Calculated properties

Q: What does r²SCAN+rVV10 give for KBiO2 (C2/c)?
A: The volume per atom is 18.4 Å³/atom.
Experimentally, it has a volume of 18.92 Å³/atom (diffraction).